- GaInN₂ in P4/mmm: PBE volume per atom 11.8 Å^3/atom
- VO2 in I4/m, at 10 GPa: SevenNet-0 (machine-learned potential) volume per atom 11.5 Å^3/atom [experiment: VO2 (P21/c) at ambient pressure: volume = 9.79 Å³/atom (diffraction)]
- TaLaP₂Cl₂ in R-3m, at p = 6 GPa: PBEsol (remark: doubtful: it relaxed to a cell whose proportions differ from the given one's by over 8%) volume per atom 19.4 Å^3/atom
- SrLi₄N₂ in I4₁/amd, -1.5% biaxial strain parallel to (001): PET-MAD-S 1.6+D3(BJ) (machine-learned potential) volume per atom 13.2 Å^3/atom
- Ta₂W₂Ti in Cm, -1.2% uniaxial strain parallel to [001]: PET-OMat-S (machine-learned potential) volume per atom 17.0 Å^3/atom
- Al₄GaSb₅ in Imm2, -1.5% biaxial strain parallel to (010): PBEsol volume per atom 28.6 Å^3/atom
- GeSi₂N₄ in Pm, +2% biaxial strain parallel to (001): PET-MAD-S 1.6 (machine-learned potential) volume per atom 11.3 Å^3/atom
- GaAl in P4/mmm: rVV10 volume per atom 17.7 Å^3/atom
- chalcopyrite copper thiogallate in I-42d: PET-OMat-S (machine-learned potential) volume per atom 19.1 Å^3/atom [experiment: volume = 18.75 Å³/atom (diffraction)]
- cubic double perovskite barium yttrium niobate, -1% biaxial strain parallel to (111): LAK volume per atom 15.5 Å^3/atom [experiment: unstrained Ba2YNbO6 (Fm-3m): volume = 14.99 Å³/atom (diffraction)]
- In₂Ba₃O₆ in I4/mmm, +2.4% uniaxial strain parallel to [001]: PBE volume per atom 18.4 Å^3/atom [experiment: unstrained In2Ba3O6 (I4/mmm): volume = 17.29 Å³/atom (diffraction)]
- SnPbCu₂S₅ in P3m1: LDA volume per atom 18.1 Å^3/atom
- InGa3Se4 in P3m1: rev-vdW-DF2 volume per atom 26.0 Å^3/atom
- rutile-type zirconium(IV) oxide: PBEsol volume per atom 12.7 Å^3/atom [experiment: ZrO2 (P21/c): volume = 11.72 Å³/atom (diffraction)]
- rhenium (Re) in Fm-3m: r2SCAN+rVV10 volume per atom 14.7 Å^3/atom [experiment: Re (P63/mmc): volume = 14.71 Å³/atom (diffraction)]
- CoKO₂ in I-4, +0.75% biaxial strain parallel to (001): PBE volume per atom 15.1 Å^3/atom [experiment: unstrained CoKO2 (P4/nmm): volume = 14.36 Å³/atom (diffraction)]
- GaAlP₂ in P-4m2, -0.75% uniaxial strain parallel to [110]: PET-OMAD-S (machine-learned potential) volume per atom 20.2 Å^3/atom
- In10SbP3As6 in P1: PBEsol volume per atom 28.0 Å^3/atom
- indium metal (In) in Fm-3m: LDA volume per atom 24.4 Å^3/atom [experiment: In (I4/mmm): volume = 26.14 Å³/atom (diffraction)]
- TaBiCa₃O₇ in I4mm, at p = 1 GPa: PBE+D3(BJ) volume per atom 15.8 Å^3/atom
- In3BP4 in P-43m: PBEsol volume per atom 21.2 Å^3/atom
- CuAu-ordered Ga₂PAs: PBE volume per atom 22.2 Å^3/atom
- pre-perovskite lead(II) titanate in I4/m: PBE volume per atom 15.3 Å^3/atom [experiment: volume = 14.65 Å³/atom (293 K, diffraction)]
- delta-tantalum(III) nitride: LDA volume per atom 10.2 Å^3/atom [experiment: TaN (P6/mmm): volume = 11.28 Å³/atom (diffraction)]